{"formula": "B8 magnesium telluride", "case": "+2% [11-20] uniaxial strain", "xc": "r2SCAN meta-GGA", "atomic volume [Å3/atom]": 26.5, "expt.": "unstrained MgTe (P63mc): volume 33.00 Å³/atom (diffraction)"}
{"formula": "K2CdGeTe4", "sg": "No. 121", "xc": "SCAN", "directional harmonic mean hole mass ⟨1/mh*⟩⁻¹ [m_e]": 0.677}
{"formula": "Al7PN2Sb4", "sg": "No. 160", "xc": "r2SCAN+D4", "mean density of states in a window of roughly ±0.4 eV centred on EF [states/eV per atom]": 0.104}
{"formula": "Au2InBi2", "sg": "No. 194", "case": "at 2 gigapascals", "xc": "BLYP", "mean density of states in a window of roughly ±0.2 eV centred on EF [states/eV per atom]": 0.360}
{"formula": "Fe3SnTe2", "sg": "No. 194", "xc": "rVV10", "mean density of states in a window of roughly ±0.4 eV centred on EF [states/eV per atom]": 0.779, "spin polarization near EF [%]": -20.61, "largest local spin magnetic moment μ_spin [μB]": 2.561, "magnetocrystalline anisotropy energy per unit volume (positive values favor an easy axis) [MJ/m³]": 2.754, "mL (most magnetic element) [μB]": 0.078}
{"formula": "In3B5N5P3", "sg": "No. 156", "xc": "r2SCAN+D4", "calculated E_gap [eV]": 0.00}
{"formula": "Cs2MnFeC6N6", "sg": "No. 225", "xc": "r2SCAN meta-GGA", "arithmetic mean of the Voigt and Reuss shear moduli [GPa]": 14.09, "VRH Young's modulus [GPa]": 38.92, "elastic stiffness coefficient c11 [GPa]": 108.1, "elastic stiffness coefficient c12 [GPa]": 28.17, "elastic stiffness coefficient c44 [GPa]": 5.75, "largest local spin magnetic moment μ_spin [μB]": 4.385}
{"formula": "Ag6Si", "sg": "No. 123", "xc": "DFT (PBEsol)", "density ρ [g/cc]": 9.366, "mean NN distance [Å]": 2.640, "a-axis lattice constant [Å]": 4.199, "lattice parameter c [Å]": 6.791, "avg. 1NN shell distance (Ag site) [Å]": 2.812}